Simulation summary

When Li2 Se2 Si1 Te2 Zn1 (#5) is calculated with DFT-PBEsol, the bulk modulus K is 36 GPa.
When Cu2 H1 P1 Se4 (#1) is calculated with GW (G₀W₀@r2SCAN), the calculated lowest direct bandgap is 1.148 eV.
We ran SevenNet-l3i5 (machine-learned potential) on Ge2 O6 Sn1 Zn1 (#146) (R3 chemical order, 100% hetero-pairs) and found that its atomic volume is 11.0 Å^3/atom.
When SrPtGe (P213) is calculated with r2SCAN+rVV10, the atomic volume is 24.0 Å^3/atom.
When Al4 Rh5 Tl1 (#123) is calculated with HSE12s, the N(E) within ~0.2 eV of EF is 0.220 states/eV per atom.
When Mn1 Pd1 S3 Se1 (#8) (+1.6% strain along [010], no Poisson relaxation) is calculated with r2SCAN+rVV10, the largest on-site spin moment is 3.233 Bohr magnetons, the energy relative to the unstrained structure is 1.936 meV/atom and the axial stress under uniaxial loading (tensile positive) is 2.152 GPa.
When Nb1 Sn2 (#70) (at 4 GPa) is calculated with DFT (LDA), the N(E) within ~0.4 eV of EF is 0.520 states/eV per atom.
We ran LAK on SrCu4Ge3 (P4/mmm) and found that its N(E) within ~0.2 eV of EF is 0.384 states/eV per atom.
We ran hybrid DFT (HSE06) on Al3 Cu1 Ti2 (#194) (under +1.2% shear between [11-20] and [0001]) and found that its calculated energy gap is 0.00 eV.
When B3 Fe2 (#63) is calculated with DFT-PBEsol, the lowest zone-center optical phonon frequency (negative if imaginary) is 120.9 cm⁻¹.
When MgS (Fm-3m) is measured, the highest zone-centre phonon is 240 cm⁻¹ (infrared spectroscopy). When magnesium monosulfide (MgS) (#156) is calculated with DFT-PBEsol (remark: without LO-TO splitting), the highest phonon wavenumber at q = 0 (without LO–TO splitting) is 397 cm⁻¹.
When Zn3Cd2S2Te3 (Cm) is calculated with DFT (r2SCAN), the me* is 0.12 m₀.
We ran vdW-DF-C09 on As4 Re1 Rh3 (#6) (-1% equibiaxial strain in (001)) and found that its N(E) within ~0.2 eV of EF is 0.513 states/eV per atom.
When unstrained MoP (P-6m2) is measured, the band gap is 0 eV (a metal, no gap). We ran hybrid DFT (HSE06) on molybdenum monophosphide (MoP) (#187) (under +1.2% shear between [11-20] and [0001]) and found that its calculated energy gap is 0.00 eV.
We ran MACE-MPA-0 (machine-learned potential) on Co13 Ir3 (#35) and found that its bulk modulus K is 221 GPa.
In the lab, SnSe (Pnma) shows a smallest direct gap of 1.3 eV. We ran hybrid DFT (HSE06) on tin(II) selenide (SnSe) (#186) and found that its calculated lowest direct bandgap is 0.829 eV.
We ran DFT (r2SCAN) on Co2AgS4 (Fd-3m) (at 5 GPa) and found that its lattice parameter along the a axis is 9.569 Å, its mass density is 5.366 g/cm3, its ⟨dNN⟩ is 2.253 Å, its shortest S–neighbor distance in the first coordination shell is 2.234 Å, its longest S bond length in the first coordination shell is 2.368 Å and its relative volume change is -3.965 %.
When Mg1 O12 V5 (#5) is calculated with SOGGA, the N(E) within ~0.4 eV of EF is 0.363 states/eV per atom, the spin polarization near EF is 49.26 % and the largest on-site spin moment is 1.835 Bohr magnetons.
Experiment gives Ga (Cmcm) a volume of 18.68 Å³/atom (257 K, diffraction). When elemental gallium (Ga) (#205) is calculated with DFT (r2SCAN), the atomic volume is 18.9 Å^3/atom.
We ran PET-OMat-S (machine-learned potential) on Mo1 Zr7 (#139) and found that its E_f is 0.08 eV/atom.
We ran PBEsol+SOC on Cu1 Hg6 (#166) and found that its N(E) within ~0.2 eV of EF is 0.304 states/eV per atom.
When full-Heusler MnRh2Si is calculated with DFT-PBEsol, the calculated energy gap is 0.00 eV.
We ran GAM on Hg1 Se2 Te2 Zn3 (#38) and found that its median of the energy distribution of optical transitions is 4.138 eV.
We ran DFT (r2SCAN) on Cu4 Ir1 Ti1 (#216) and found that its νH is 0.349, its longitudinal wave speed cL in a polycrystal is 5.156 km/s, its vt (polycrystal) is 2.482 km/s and its θD from the mean sound velocity is 358.6 K.